{"compound": "Heusler SnPd2Sc", "method": "r2SCAN meta-GGA", "volume [Å³ per atom]": 17.5, "lab value": "volume 17.19 Å³/atom (diffraction)"}
{"compound": "orthorhombic BiTl2Br5", "space_group": "Pnma, No. 62", "method": "r2SCAN+rVV10", "computed band gap [eV]": 2.31}